DFT results

r2SCAN predicts that AsBC39Si39 (space group P1, triclinic) has a rigidity modulus of 199 GPa and an E-modulus of 461 GPa. HSE06, as a correction to r²SCAN predicts that the (11-2) face of GeHo2MgO6 (space group P21/c, monoclinic) (against: GaAs) (remark: 4f levels left out) has an ionization potential from the HSE06 hybrid functional of 8.11 eV and an electron affinity (EA) from the HSE06 hybrid functional of 1.40 eV. r²SCAN+rVV10 predicts that O25Re2Si4V4 (space group P-1, triclinic) has an enthalpy of formation of -2.42 eV atom⁻¹. r2SCAN predicts that hexagonal barium titanate (space group P63/mmc, hexagonal) has a volume of 13.2 Å³ per atom. When BaTiO3 (P63/mmc) is measured, the volume is 13.21 Å³/atom (296 K, diffraction). r2SCAN gives the (101) face of GeO6Sr2Ti (space group P4/mmm, tetragonal) an E_surf of 1.17 J/m2. HSE06 gives Ag5Al3I2Se6 (space group I-43m, cubic) a calculated bandgap energy of 2.01 eV. HSE06 predicts that HgSe3Zn2 (space group Cc, monoclinic) has a calculated smallest direct gap of 1.43 eV. HSE06 with spin-orbit coupling where it matters, averaged at 300 K, over all directions gives ordered Ga0.5Al0.5As (space group Pna21, orthorhombic) (carriers: holes) an average effective mass of holes with the HSE06 hybrid functional of 0.50 m_e. r2SCAN gives tin dioxide (space group Pbcn, orthorhombic) a volume of 12.0 Å³ per atom. Measurements on SnO2 (P42/mnm) find a volume of 11.92 Å³/atom (diffraction). r²SCAN+rVV10 predicts that Ge2Sr5Te2 (space group Cmce, orthorhombic) has a net magnetic moment μ of 0.00 μ_B/atom. r²SCAN+rVV10 predicts that Hf2O3S (space group P4/nmm, tetragonal) has a net magnetic moment μ of 0.00 μ_B/atom. vdW-DF3-opt2 predicts that ordered Ba2Zr0.75Ti0.25Se0.5S3.5 (space group Cmmm, orthorhombic) (non-spin-polarized) has a calculated bandgap energy of 0.33 eV. r2SCAN gives iron monoaluminide (space group P4/mmm, tetragonal) a magnetization of 0.00 T, a Fermi-level spin polarization magnitude of 0.00 % and a lowest energy among non-FM spin configurations, referenced to FM of -179.5 meV per magnetic atom. HSE06+D3 predicts that As15Br15S16Te2 (space group P1, triclinic) has an enthalpy of formation of -0.25 eV atom⁻¹. r2SCAN predicts that the (111) face of B2 FeTi (non-spin-polarized) has an electron work function of 3.71 eV. r²SCAN+D4 gives 1T-ZrTe2 (space group P-3m1) a rigidity modulus of 18 GPa and an E-modulus of 43 GPa. r²SCAN+rVV10 gives Ga2HfS4 (space group P3m1, trigonal) an enthalpy of formation of -1.21 eV atom⁻¹. LDA predicts that AlCuPt4 (space group Cm, monoclinic) has a net magnetic moment μ of 0.00 μ_B/atom. r2SCAN predicts that the (210) face of BCo3Ga (space group Pm-3m, cubic) has an E_surf of 1.67 J/m2. r2SCAN predicts that CaGa4Rh8Sc3 (space group Pm-3m, cubic) has a crystallographic density Dx of 8.79 g cm⁻³, an energy above the convex hull of competing phases of 40 meV per atom, an energy of cohesion of 5.22 eV atom⁻¹ and a D(EF) of 0.20 per eV per atom. r2SCAN predicts that MgCr3N4 (space group Pm-3m) has a crystallographic density Dx of 5.50 g cm⁻³, an energy above the convex hull of competing phases of 74 meV per atom, an energy of cohesion of 4.71 eV atom⁻¹ and a D(EF) of 0.33 per eV per atom. r2SCAN gives GaLiO4Si (space group Imma, orthorhombic) a net magnetic moment μ of 0.00 μ_B/atom. r2SCAN predicts that Sr4CdSn11O16 (space group P1) has a net magnetic moment μ of 0.00 μ_B/atom. r²SCAN+rVV10 gives the (0001) face of ordered In0.25Ga0.75Te (space group R3m, rhombohedral) an E_surf of 0.12 J/m2.